First-principles data

At the HSE06 level, aluminium monosulfide (space group P-62c, no. 190) shows a computed band gap of 2.38 eV.
According to r2SCAN, SrSF (space group Cmce, no. 64) has a computed band gap of 2.02 eV.
According to HSE06, La3YTi2O10 (space group Pm, no. 6) has a computed band gap of 5.03 eV.
At the DD-r2SCANH level, dysprosium sesquisulfide (space group Pnma, no. 62) (remark: 4f levels left out) shows a computed band gap of 1.76 eV. Measurements on it find a band gap of 1.77 eV (orthorhombic).
At the r2SCAN level, Ni4ZnB4 (space group Immm, no. 71) shows a computed band gap of 0.00 eV.
According to r2SCAN, TiGe2O6 (space group Cc) has a computed band gap of 4.89 eV.
At the HSE06 level, Li2La8Si6O24(O2) (space group P3, no. 143) shows a computed band gap of 4.63 eV.
According to rev-vdW-DF2, MoBSe3 (space group P-3m1, no. 164) has a computed band gap of 0.95 eV.
According to HSE06, AlCrO3 (space group R3c, no. 161) has a computed band gap of 4.78 eV.
According to r2SCAN, Ti16Ge5N12 (space group P-6m2) has a computed band gap of 0.00 eV.
At the r2SCAN level, Ba3In2O6 (space group R-3c) shows a computed band gap of 3.13 eV. When Ba3In2O6 (tetragonal, I4/mmm) is measured, the band gap is 2.8 eV (powder).
According to HSE06, LiIn2AsTeSe (space group P-4m2) has a computed band gap of 1.09 eV.
According to r2SCAN+rVV10, W2As3TeSe3 (space group P312, no. 149) has a computed band gap of 0.51 eV.
At the HSE06 level, Nb2WO8 (space group P21/m, no. 11) shows a computed band gap of 3.37 eV.
According to HSE06, Ag4CdHf2OF12 (space group C2/m, no. 12) has a computed band gap of 3.76 eV.
At the HSE06 level, spinel MgRh2O4 shows a computed band gap of 3.10 eV.
According to DD-r2SCANH with spin-orbit coupling, LiY2CuSe4 (space group P21/c, no. 14) has a computed band gap of 2.74 eV.
At the HSE06 level, KNa2SbSe3 (space group P213, no. 198) shows a computed band gap of 3.03 eV.
At the PBE0 level, Na2AcF5 (space group Cmcm, no. 63) shows a computed band gap of 8.92 eV.
According to r2SCAN, Sc4W4C7 (space group R3m, no. 160) has a computed band gap of 0.00 eV.
According to HSE06+D3, RbKLiAlAs2 (space group Pbcm, no. 57) has a computed band gap of 2.59 eV.
According to HSE06, Sn2NbVB4O6N4 (space group P312, no. 149) has a computed band gap of 2.53 eV.
At the HSE06 level, CdIn2GeN4 (space group I-42m, no. 121) shows a computed band gap of 1.15 eV.
At the HSEsol level, BiIn31Sn8S32 (space group R3, no. 146) shows a computed band gap of 1.53 eV.
At the GW (G0W0 from r2SCAN) level, Cd2Sb3I (space group C2/c, no. 15) (start: r²SCAN) shows a computed band gap of 1.44 eV.
At the HSE06 level, Sr5PbIr4O18 (space group P1, no. 1) shows a computed band gap of 1.77 eV.
According to r2SCAN, CoGa2Al6 (space group P-62m, no. 189) has a computed band gap of 0.00 eV.
At the r2SCAN level, Be4TeSe3 (space group I-42m, no. 121) shows a computed band gap of 2.76 eV.
At the HSE06 level, GdLu3O6 (space group Ia-3, no. 206) shows a computed band gap of 5.31 eV.
According to HSE06, Cs5B2C4 (space group C2221, no. 20) has a computed band gap of 0.00 eV.
At the HSE06 level, Tl2TiO3 (space group Pnma, no. 62) shows a computed band gap of 2.88 eV.
At the r2SCAN+rVV10 level, ScSbSi2Se6 (space group R3) shows a computed band gap of 1.59 eV.